Within HSE06, Pb substituting for Y (site 1 of 2) in cubic Y2O3 in Ia-3 (1 in 16) is found to have a calculated largest gap near E$_{F}$ of 2.913 eV, a calculated electronic gap between occupied and empty levels of 0.989 eV, a M$_{tot}$ per cell of 1 μ_B and a largest local magnetic moment (spin contribution) of 0.222 μ_B. As measured, undoped Y2O3 (Ia-3) has a band gap of 5.6 eV (approximate value).
Within rVV10, a 2D slab of SnZnSSe in P3m1, no. 156 (3 layers) (remark: doubtful) is found to have a VBM depth below vacuum of 5.14 eV.
Sb on the P site (site 2 of 2) in ordered TaAs$_{0.4}$P$_{0.6}$ in P$\bar{6}$m2, no. 187 (1 in 9) was studied in HSE12s, where its density of electronic states g(E) within roughly 0.4 eV on either side of the Fermi level equals 0.127 states/eV per atom.
Within PBEsol, neutral antisite Se on the Ge sublattice (next to 4 S, 1 Se and 1 Te) in Ge$_{6}$S$_{3}$Se$_{2}$Te in Cm, no. 8 (36-atom cell) is found to have an average outward movement of the atoms coordinating the defect site of 0.206 angstrom and a max. displacement of host atoms of 0.536 angstrom.
Pb on the Sb site in Ni$_{3}$Sb in Pm$\bar{3}$n, no. 223 (1 in 8) was studied in r2SCAN, where its substitutional energy equals 1.39 eV.
Within HSE06, the (110) RuCuZn$_{2}$ surface in Fm$\bar{3}$m, no. 225 (6.2 Å film) (remark: doubtful: it includes the strain energy of another functional's geometry) is found to have an E$_{surf}$ of 1.63 J/m².
Ti$_{2}$GaC in R$\bar{3}$m, no. 166 was studied in r2SCAN, where its a equals 3.068 angstrom and its lattice parameter c equals 20.02 angstrom.
Fe$_{5}$Co$_{2}$Pt$_{2}$Ni in P4mm, no. 99 was studied in PBEsol, where its density of electronic states g(E) within roughly 0.2 eV on either side of the Fermi level equals 0.814 states/eV per atom, its spin polarisation near the Fermi level equals -56.02 %, its Hill shear modulus equals 97.38 GPa, its VRH Young's modulus equals 254.6 GPa, its C$_{11}$ equals 358.2 GPa and its C$_{12}$ equals 111.7 GPa.
Au on the Nb site in A15 niobium-germanium in Pm$\bar{3}$n, no. 223 (1 in 24) was studied in r2SCAN, where its a equals 5.145 angstrom, its average bond length at the dopant site (14 nearest neighbors) equals 3.030 angstrom and its relative change in mean atomic volume equals -0.130 %.
The (110) surface of CdHgS2 in I-42d (8.3 Å film) was studied in PBEsol, where its calculated bandgap energy equals 1.15 eV.
the (010) TiMo$_{8}$ surface in C2/m, no. 12 (6.6 Å film) was studied in HSE06, where its calculated bandgap energy equals 0.00 eV.
The neutral vacancy (site 2 of 2) in ruthenium in R$\bar{3}$m, no. 166 (36-atom cell) was studied in r2SCAN, where its density of electronic states g(E) within roughly 0.4 eV on either side of the Fermi level equals 0.897 states/eV per atom.
Vanadium on the Mo site (site 2 of 2) in NaMoO$_{2}$ in P$\bar{1}$, no. 2 (1 in 8) was studied in optPBE-vdW, where its density of electronic states g(E) within roughly 0.4 eV on either side of the Fermi level equals 0.205 states/eV per atom.
Within optB86b-vdW, a 2D slab of Mg$_{2}$SeI$_{2}$ in P$\bar{3}$m1, no. 164 (3 layers) is found to have a cleavage energy of 0.27 J/m².
Within SevenNet-l3i5+D3(BJ) (machine-learned potential), lanthanum tantalate in I4$_{1}$/a, no. 88 is found to have an atomic volume of 14.1 Å^3/atom. When LaTaO4 (Cmc21) is measured, the volume is 13.61 Å³/atom (diffraction).
F on the O site in ilmenite cadmium metastannate in R$\bar{3}$, no. 148 (1 in 24) was studied in SevenNet-l3i5 (machine-learned potential), where its substitutional energy equals -0.78 eV.
Within HISS, YAgS$_{2}$ in C2, no. 5 is found to have a calculated bandgap energy of 2.65 eV.
Within mTASK, the (010) Rb$_{2}$HOCl surface in P2$_{1}$/m, no. 11 (8.8 Å film) is found to have a VBM depth below vacuum of 4.83 eV.
Within PET-MAD-S 1.6 (machine-learned potential), LaAg$_{4}$Sn in F$\bar{4}$3m, no. 216 is found to have a heat of formation of -0.27 eV/atom.
A (010)-oriented slab of Y$_{2}$ScRh$_{3}$ (about 14 Å thick ({110} on the underlying cubic axes), with Pt for the outermost Rh) was studied in HISS+SOC, where its calculated bandgap energy equals 0.00 eV.
V$_{3}$Ru$_{5}$ in Pbam, no. 55 was studied in r²SCAN+rVV10, where its density of electronic states g(E) within roughly 0.4 eV on either side of the Fermi level equals 0.519 states/eV per atom.
Within MACE-MPA-0 (machine-learned potential), the (010) surface of BeZnSe2 in Pmc21 (6.6 Å film) is found to have an E$_{surf}$ of 0.33 J/m².
Y$_{2}$ZnSn in P2$_{1}$/m, no. 11 was studied in LDA (remark: doubtful: it includes the strain energy of another functional's geometry), where its heat of formation equals -0.59 eV/atom.
DyCuOSe in P4/nmm, no. 129 was studied in HSE06 (remark: not the ground state), where its largest local magnetic moment (spin contribution) equals 4.932 μ_B.
Within r2SCAN, NbAu2 in I4/mmm is found to have an atomic volume of 17.4 Å^3/atom. When NbAu2 (P6/mmm) is measured, the volume is 16.89 Å³/atom (diffraction).
Within r2SCAN, a neutral Ba vacancy in Ba$_{2}$YbBiO$_{6}$ in R$\bar{3}$, no. 148 (30-atom cell) is found to have an average outward movement of the atoms coordinating the defect site of 0.073 angstrom and a max. displacement of host atoms of 0.181 angstrom.
The (110) surface of MnCo3Ga4 in P4/mmm (3.9 Å film) was studied in HSEsol, where its total magnetic moment per atom equals 1.13 Bohr magnetons per atom.
Within r2SCAN, C substituting for Si in hexagonal WSi2 in P6222 (1 in 18) is found to have a substitutional energy of 3.73 eV.
the (10$\bar{1}$0) Sc$_{3}$Ir$_{2}$Co surface in P$\bar{3}$m1, no. 164 (3.9 Å film) was studied in r2SCAN, where its density of electronic states g(E) within roughly 0.2 eV on either side of the Fermi level equals 0.745 states/eV per atom, its spin polarisation near the Fermi level equals -14.69 % and its largest local magnetic moment (spin contribution) equals 1.745 μ_B.
Ag on the Pd site (site 2 of 4) in Co$_{3}$Pd$_{2}$ in P3m1, no. 156 (8.33% Ag) was studied in r2SCAN, where its a equals 2.643 angstrom, its lattice parameter c equals 21.03 angstrom, its average bond length at the dopant site (12 nearest neighbors) equals 2.708 angstrom and its relative change in mean atomic volume equals 0.466 %.
The (110) surface of Ga-III in I4/mmm (9.9 Å film) was studied in PBEsol+D3, where its density of electronic states g(E) within roughly 0.2 eV on either side of the Fermi level equals 0.436 states/eV per atom.
As on the O site (site 1 of 4) in Sr$_{3}$Sn$_{2}$O$_{7}$ in Cmcm, no. 63 (1 in 28) was studied in PBEsol, where its substitutional energy equals 6.92 eV.